First-principles data

| formula | space group | system | functional | result | observed |
|---|---|---|---|---|---|
| Cu2PbO2 | C2/c | - | HSE06 hybrid DFT | computed Eg (direct) 1.750 eV | band gap 1.7 eV (powder, optical measurement) |
| rocksalt ZrC | - | - | r2SCAN meta-GGA | average volume per atom 13 A^3/atom | volume 12.98 Å³/atom (298 K, diffraction) |
| Na5H4Cl | Immm | - | r2SCAN+D4 | electron band mass 0.57 m_e | - |
| Ti5Rh4Al | P4/mmm | - | HSE06 hybrid DFT | computed energy gap 0.0 eV | - |
| MnCu2Sb | Fm-3m | - | DFT (PBEsol) | average volume per atom 15 A^3/atom | - |
| MgCdHgZnSe4 | Pm | - | GW (G0W0 from r2SCAN) | computed energy gap 1.7 eV | - |
| RbVTe3 | C2221 | - | HSE06 hybrid DFT | computed energy gap 0.0 eV | - |
| WF5 | C2/c | -1.2% biaxial strain in the (001) plane | r2SCAN meta-GGA | computed energy gap 0.0 eV | - |
| Ta2WTi3 | Amm2 | - | DFT (PBEsol) | lowest optical phonon frequency at Γ (imaginary shown as negative) 76.41 cm⁻¹; EPC constant λ 1.048; electron mean free path at 300 K 1.841 nm | - |
| MnAl | P4/mmm | at 10 GPa | r2SCAN meta-GGA | electronic DOS in a window of about ±0.2 eV centered on the Fermi energy 0.545 states/eV per atom; ⟨vF⟩ 4.688 10⁵ m/s; DOS spin polarization near EF -26.17 %; largest atomic spin magnetic moment 2.790 μB | MnAl (τ, P4/mmm) at ambient pressure: ordered moment 1.94 μB (for Mn) |
| TiSnGe2O8 | Imm2 | on the lattice of HfSnGe2O8 | HSE06 hybrid DFT | computed energy gap 3.1 eV | - |
| stannite Cu2CdSiTe4 | - | (110) plane strained biaxially by +1% | r2SCAN meta-GGA | average volume per atom 28 A^3/atom | - |